Crystal, Case, Theory, Theoretical E_gap [eV], experiment
columbite-type tin dioxide, "+2.4% uniaxial strain along [001], other dimensions held", HSEsol, 2.7, "SnO2 (Pbcn): band gap 3.74 eV (film, optical transmission)"